Calculated properties

When Mn2AlSb (P21) (-1% uniaxial strain along [001]) is calculated with MACE-MPA-0 (machine-learned potential), the strain energy E_s is 0.625 meV per atom and the uniaxial tensile stress (negative in compression) is -1.342 GPa. When VZr2HfO8 (Amm2, orthorhombic) is calculated with r²SCAN, the V/N is 11 Å³ per atom. When HfMg2SiO6 (R3, rhombohedral) is calculated with GGA-PBE, the lowest zone-center optical phonon frequency (negative if imaginary) is 176.5 1/cm. When AlInYN3 (I4mm, tetragonal) is calculated with PET-OMat-S (machine-learned potential), the lowest zone-center optical phonon frequency (negative if imaginary) is -276.0 1/cm. When AuCuPt2 (Fm-3m, cubic) is calculated with PET-MAD-S 1.6 (machine-learned potential), the c11 is 137.4 GPa, the c12 is 212.5 GPa and the c44 is 57.49 GPa. We ran PBE+D3(BJ) on In2SeS (P-6m2) (+3% biaxial strain in the (0001) plane) and found that its strain energy E_s is 11.03 meV per atom and its mean in-plane stress σ_∥ (positive = tensile) is 2.156 GPa. We ran GGA-PBE on a 2D sheet of Mo2TiS4Se2 and found that its mean distance to the closest neighbouring atom is 2.430 Å, its out-of-plane distance between the outermost atoms is 3.541 Å, its cell length a is 3.276 Å, its lattice constant b is 17.29 Å and its average distance from the Mo site to its 6 nearest neighbors is 2.495 Å. We ran HSE on Nb2AlScO8 (Cm, monoclinic) and found that its calculated E_g (direct) is 5.263 eV. We ran GFN1-xTB (tight binding) on ordered InP0.4As0.6 (R3m, rhombohedral) and found that its modulus of rigidity (Hill average) is 17.70 GPa and its isotropic Young's modulus in the Voigt–Reuss–Hill (VRH) scheme is 48.24 GPa. When Ti2ZrPb3O9 (P4mm, tetragonal) (-1.2% biaxial strain in the (100) plane) is calculated with GGA-PBE (remark: doubtful), the direction-averaged hole mass m_h (harmonic mean) is 0.605 m₀. We ran HSE06@PBE on AlB2N3 (Fmm2, orthorhombic) and found that its calculated VBM–CBM gap is 3.6 eV. We ran GGA-PBE on TiGeSi (F222, orthorhombic) (+3% uniaxial strain along [001], other dimensions held) (remark: doubtful) and found that its strain energy E_s is 13.92 meV per atom. When InBN2 (P-4m2) is calculated with LAK, the calculated E_g (direct) is 1.265 eV. When Ti4Al2CN (P-3m1) (-1% biaxial strain in the (0001) plane) is calculated with GGA-PBE, the DOS near E_F (about ±0.2 eV) is 0.449 states/eV per atom, the strain energy E_s is 2.628 meV per atom and the mean in-plane stress σ_∥ (positive = tensile) is -3.142 GPa. We ran rSCAN on Cu2PbS2 (I4/mmm, tetragonal) and found that its V/N is 18 Å³ per atom. We ran LDA on ZrCl4 (P2/c, monoclinic) (-4.5% uniaxial strain along [010], other dimensions held) (remark: doubtful) and found that its direction-averaged hole mass m_h (harmonic mean) is 1.576 m₀. Experimentally, PdSb2 (Pa-3) has a volume of 22.51 Å³/atom (diffraction). When pyrite-type PdSb2 is calculated with GGA-PBEsol, the V/N is 22 Å³ per atom. When ordered Hf0.5Ti0.5VO4 (Cmm2, orthorhombic) (+2.4% uniaxial strain along [100], other dimensions held) is calculated with GGA-PBE (remark: doubtful: the average over energy may be far from the value at the Fermi level itself, and can even change the other way), the electron spin polarization in an energy window around E_F is 94.90 %. When Fe17Th2 (R-3m) is measured, the volume is 13.95 Å³/atom (diffraction). When Fe17Th2 (R-3m, rhombohedral) is calculated with MACE-MPA-0 (machine-learned potential), the V/N is 14 Å³ per atom. We ran SevenNet-0 (machine-learned potential) on Pd5Ca (P6/mmm, hexagonal) (+1.6% biaxial strain in the (0001) plane, other dimensions held) and found that its lowest zone-center optical phonon frequency (negative if imaginary) is -43.45 1/cm. When AgNi (P4/mmm, tetragonal) is calculated with EAM (force field), the bulk modulus K is 127 GPa. We ran GLLB-SC on Cu2InAlSe4 (P-3m1) (+2.25% uniaxial strain along [11-20]) and found that its calculated E_g (direct) is 1.565 eV. We ran GGA-PBEsol on La2S2Te (I4/mmm, tetragonal) (at 2 GPa) and found that its calculated E_g (direct) is 0.990 eV. When Ti4C3N (R-3m) (+1.2% biaxial strain in the (0001) plane) is calculated with GGA-PBEsol, the cell length a is 3.059 Å, the c is 29.40 Å, the D_calc is 5.048 g/cm3, the mean distance to the closest neighbouring atom is 2.134 Å, the shortest N–X distance (X in the first shell) is 2.161 Å and the largest N–ligand distance in the first coordination shell is 2.161 Å. We ran GGA-PBEsol on Ag2SrSi2 (I4/mmm, tetragonal) (+1% biaxial strain in the (001) plane) and found that its lowest zone-center optical phonon frequency (negative if imaginary) is 84.70 1/cm. We ran r²SCAN on PdNiGe2 (Pmn21, orthorhombic) (-1.5% biaxial strain in the (001) plane) and found that its largest Ni–ligand distance in the first coordination shell is 2.933 Å and its strain perpendicular to the (001) plane is 1.709 %. When w-BN (-0.75% biaxial strain in the (0001) plane) is calculated with GFN1-xTB (tight binding), the lowest zone-center optical phonon frequency (negative if imaginary) is 457.4 1/cm. We ran GGA-PBEsol on Ge5Si7 (P3m1, trigonal) (-1% uniaxial strain along [1-100]) and found that its V/N is 21 Å³ per atom. We ran r²SCAN on AlY2BN4 (Cm, monoclinic) (at 7.5 GPa) and found that its V/N is 12 Å³ per atom. We ran GGA-PBE on TcN (Pm-3m, cubic) and found that its DOS near E_F (about ±0.2 eV) is 0.661 states/eV per atom. We ran GW (G₀W₀@PBE) on ordered MoS0.5Se1.5 (P3m1, trigonal) (+2% biaxial strain in the (0001) plane, other dimensions held) and found that its calculated VBM–CBM gap is 0.9 eV. When ordered Al0.25Ga0.75Sb (P-43m, cubic) (+1.2% uniaxial strain along [111]) is calculated with GGA-PBE, the V/N is 30 Å³ per atom.